Simulation summary

crystal, space group, system, experiment, theory, result
L12 PtCu3, -, P = 1.5 GPa, "PtCu3 (cubic, Pm-3m) at ambient pressure: a = 3.717 Å", PBEsol, unit-cell parameter a 3.660 angstrom; mass density 13.06 g/cm^3; average nearest-neighbor distance 2.588 angstrom; minimum distance from Pt to its nearest neighbors 2.588 angstrom; maximum distance from Pt to its first-shell neighbors 2.588 angstrom; relative volume change -0.731 %
fcc Li, -, -, "a = 4.379 Å (β, fcc), density 0.5445 g/cm³ (ccp, 78 K)", PBEsol, unit-cell parameter a 4.326 angstrom; mass density 0.570 g/cm^3; average nearest-neighbor distance 3.059 angstrom
In2AlN3, P-3m1, -, -, PBEsol, unit-cell parameter a 3.147 angstrom; lattice parameter c 7.794 angstrom; mass density 7.419 g/cm^3; average nearest-neighbor distance 2.201 angstrom
Cs2PdC2, P-3m1, -, "a = 5.624, c = 5.298 Å (diffraction)", PBEsol, unit-cell parameter a 5.588 angstrom; lattice parameter c 5.245 angstrom; mass density 4.640 g/cm^3; average nearest-neighbor distance 2.215 angstrom; average distance d_avg from Cs to the 12 nearest atoms 3.631 angstrom
InP, -, P = 3 GPa, "InP (F-43m) at ambient pressure: density 4.79 g/cm³ (300 K); InP (cubic, F-43m) at ambient pressure: a = 5.869 Å", PBEsol, unit-cell parameter a 5.800 angstrom; mass density 4.964 g/cm^3; average nearest-neighbor distance 2.511 angstrom; minimum distance from In to its nearest neighbors 2.511 angstrom; maximum distance from In to its first-shell neighbors 2.511 angstrom; relative volume change -4.002 %
GaBNP, P3m1, -3% biaxial strain in the (0001) plane, -, PBEsol, unit-cell parameter a 3.084 angstrom; lattice parameter c 5.391 angstrom; mass density 4.694 g/cm^3; average nearest-neighbor distance 1.749 angstrom; minimum distance from P to its nearest neighbors 1.932 angstrom; maximum distance from P to its first-shell neighbors 1.932 angstrom
half-Heusler HfNiSn, F-43m, -, "a = 6.083 Å (quoted from Jeitschko), density 10.5 g/cm³ (AgAsMg type, powder, X-ray density)", PBEsol, unit-cell parameter a 6.034 angstrom; mass density 10.76 g/cm^3; average nearest-neighbor distance 2.613 angstrom; minimum distance from Ni to its nearest neighbors 2.613 angstrom; maximum distance from Ni to its first-shell neighbors 2.613 angstrom
Ca3NSb, Pm-3m, -1% (111) biaxial strain, unstrained Ca3NSb (Pm-3m): a = 4.854 Å (powder X-ray diffraction), PBEsol, unit-cell parameter a 4.786 angstrom; mass density 3.879 g/cm^3; average nearest-neighbor distance 2.588 angstrom; minimum distance from Ca to its nearest neighbors 2.393 angstrom; maximum distance from Ca to its first-shell neighbors 2.393 angstrom; out-of-plane strain normal to (111) 0.427 %
rock-salt LiBr, Fm-3m, -, "a = 5.501 Å (300 K), density 3.464 g/cm³ (NaCl structure)", PBEsol, unit-cell parameter a 5.410 angstrom; mass density 3.643 g/cm^3; average nearest-neighbor distance 2.705 angstrom; average distance d_avg from Br to the 6 nearest atoms 2.705 angstrom
CaZn2P2, P-3m1, -, "a = 4.038, c = 6.836 Å (CaAl2Si2 type, X-ray diffraction)", PBEsol, unit-cell parameter a 3.987 angstrom; lattice parameter c 6.732 angstrom; mass density 4.171 g/cm^3; average nearest-neighbor distance 2.506 angstrom; minimum distance from P to its nearest neighbors 2.408 angstrom; maximum distance from P to its first-shell neighbors 2.503 angstrom
MgZnO2, R-3m, -, -, PBEsol, unit-cell parameter a 3.007 angstrom; lattice parameter c 14.62 angstrom; mass density 5.295 g/cm^3; average nearest-neighbor distance 2.111 angstrom; minimum distance from Zn to its nearest neighbors 2.141 angstrom; maximum distance from Zn to its first-shell neighbors 2.141 angstrom
layered hexagonal MgMoN2, -, +1% (0001) biaxial strain, unstrained MgMoN2 (P63/mmc): a = 2.924 Å (powder XRD), PBEsol, unit-cell parameter a 2.928 angstrom; lattice parameter c 10.47 angstrom; mass density 6.335 g/cm^3; average nearest-neighbor distance 2.128 angstrom; minimum distance from Mo to its nearest neighbors 2.118 angstrom; maximum distance from Mo to its first-shell neighbors 2.118 angstrom
Zn2SeTe, P-4m2, +2% uniaxial strain along [001], -, PBEsol, unit-cell parameter a 4.117 angstrom; lattice parameter c 5.959 angstrom; mass density 5.546 g/cm^3; average nearest-neighbor distance 2.511 angstrom; minimum distance from Se to its nearest neighbors 2.480 angstrom; maximum distance from Se to its first-shell neighbors 2.480 angstrom
Nb, Im-3m, at 15 GPa, "Nb (bc cubic, Im-3m) at ambient pressure: density 8.57 g/cm³ (293 K); Nb (bcc, Im-3m) at ambient pressure: a = 3.301 Å (298 K)", PBEsol, unit-cell parameter a 3.192 angstrom; mass density 9.485 g/cm^3; average nearest-neighbor distance 2.765 angstrom; minimum distance from Nb to its nearest neighbors 2.765 angstrom; maximum distance from Nb to its first-shell neighbors 2.765 angstrom; relative volume change -6.970 %
zincblende CdS, -, -, "a = 5.82 Å (zincblende, 300 K), density 4.82 g/cm³ (cubic)", PBEsol, unit-cell parameter a 5.833 angstrom; mass density 4.836 g/cm^3; average nearest-neighbor distance 2.526 angstrom; average distance d_avg from Cd to the 4 nearest atoms 2.526 angstrom
Ti2CuAl, I4/mmm, -, -, r2SCAN, unit-cell parameter a 3.906 angstrom; lattice parameter c 7.861 angstrom; mass density 5.157 g/cm^3; average nearest-neighbor distance 2.762 angstrom
Hf2ZrCN2, P3m1, -, -, r2SCAN, unit-cell parameter a 3.248 angstrom; lattice parameter c 7.946 angstrom; mass density 11.17 g/cm^3; average nearest-neighbor distance 2.259 angstrom
half-Heusler ScNiSb, -, +1% (111) biaxial strain, "unstrained ScNiSb (MgAgAs type (half-Heusler), F-43m): a = 6.065 Å", PBEsol, unit-cell parameter a 6.063 angstrom; mass density 6.718 g/cm^3; average nearest-neighbor distance 2.602 angstrom; minimum distance from Sc to its nearest neighbors 2.600 angstrom; maximum distance from Sc to its first-shell neighbors 2.634 angstrom; out-of-plane strain normal to (111) -0.639 %
CuInTe2, I-42d, P = 1.5 GPa, "CuInTe2 (I-42d) at ambient pressure: a = 6.179, c = 12.36 Å; CuInTe2 (chalcopyrite, I-42d) at ambient pressure: density 6.02 g/cm³", PBEsol, unit-cell parameter a 6.127 angstrom; lattice parameter c 12.28 angstrom; mass density 6.249 g/cm^3; average nearest-neighbor distance 2.595 angstrom; minimum distance from Cu to its nearest neighbors 2.530 angstrom; maximum distance from Cu to its first-shell neighbors 2.530 angstrom
AlAs, -, +0.8% (111) biaxial strain, "unstrained AlAs (F-43m): a = 5.66 Å (298 K), density 3.7 g/cm³", PBEsol, unit-cell parameter a 5.707 angstrom; mass density 3.642 g/cm^3; average nearest-neighbor distance 2.463 angstrom; minimum distance from As to its nearest neighbors 2.463 angstrom; maximum distance from As to its first-shell neighbors 2.474 angstrom; out-of-plane strain normal to (111) -0.431 %
TaNbN, P4/nmm, -, -, PBEsol, unit-cell parameter a 3.120 angstrom; lattice parameter c 7.924 angstrom; mass density 12.40 g/cm^3; average nearest-neighbor distance 2.203 angstrom
YNiBC, P4/nmm, -, -, PBEsol, unit-cell parameter a 3.544 angstrom; lattice parameter c 7.496 angstrom; mass density 6.012 g/cm^3; average nearest-neighbor distance 1.871 angstrom
MgO, -, -, "a = 4.211 Å (rock salt), density 3.6 g/cm³ (periclase, 298 K)", PBEsol, unit-cell parameter a 4.216 angstrom; mass density 3.571 g/cm^3; average nearest-neighbor distance 2.108 angstrom; minimum distance from Mg to its nearest neighbors 2.108 angstrom; maximum distance from Mg to its first-shell neighbors 2.108 angstrom
rutile SnO2, -, -0.8% (001) biaxial strain, "unstrained SnO2 (cassiterite, P42/mnm): density 6.9 g/cm³ (average for mineral); unstrained SnO2 (rutile type, P42/mnm): a = 4.75, c = 3.19 Å", PBEsol, unit-cell parameter a 4.737 angstrom; lattice parameter c 3.240 angstrom; mass density 6.884 g/cm^3; average nearest-neighbor distance 2.054 angstrom; minimum distance from O to its nearest neighbors 2.054 angstrom; maximum distance from O to its first-shell neighbors 2.075 angstrom